DFT results

We ran r²SCAN on ScSi in Fm-3m and found that its volume is 20.5 Å³ per atom.

When YIr (Pm-3m) is measured, the volume is 19.65 Å³/atom (diffraction). When B2 YIr is calculated with r²SCAN, the volume is 19.9 Å³ per atom.

We ran the RPA on formation and cohesion (on r2SCAN's orbitals) on strontium hexafluorosilicate in R-3m, no. 166 and found that its formation energy by the RPA is -3.75 eV per atom and its cohesive energy by the RPA is 5.04 eV per atom.

When KBiP2S6 in P21 is calculated with r2SCAN+rVV10, the density is 3.49 g/cm³, the energy above competing phases is -24 meV/atom and the cohesive energy is 3.54 eV/atom.